Calculated properties

* TlZnMoO5H in #4: r2SCAN+rVV10 pressure coefficient of the mean refractive index 29.16 10⁻³ per GPa, stress-optical constant C_max 30.1 per TPa, maximum acousto-optic figure of merit M_2 for longitudinal waves 60.1 10⁻¹⁵ s³/kg, maximum Brillouin figure of merit n⁷p²/(ρv) 786.6 10⁻⁹ m² s/kg
* Gd2H4S in #166: r²SCAN net spin moment 0.0 μB per atom
* BaRu2Sb2 in I4/mmm: r2SCAN+rVV10 formation energy from the elements -0.5 eV per atom
* barium magnesium iridium hydride (BaMg2IrH8) in #164: r2SCAN+rVV10 minimum principal-axis plasma energy ħω_p,min 2.93 eV, flat-surface solar absorptance 59 %, plasmonic quality factor −ε_1/ε_2 at 633 nm 0.00, reflectivity at 633 nm 3 %, luminous transmittance in daylight (10 nm film) 94 %, polarised reflectance contrast ΔR at 633 nm 1 points
* sodium iridium sulfide (NaIrS2) in #160: r²SCAN net spin moment 0.0 μB per atom
* SnInCuS4 thiospinel in #74: r²SCAN theoretical energy gap 0.7 eV; vs measured: SnInCuS4 (alloy, Fd-3m): band gap = 1.52 eV (UV-vis-NIR spectroscopy)
* cesium copper phosphide (CsCu4P2) in #65: GGA-PBEsol line resistivity at 8 nm linewidth and 300 K (square cross-section) 18.8 μΩ-cm
* magnesium scandium aluminum oxide (MgScAlO4) in #11: r²SCAN net spin moment 0.0 μB per atom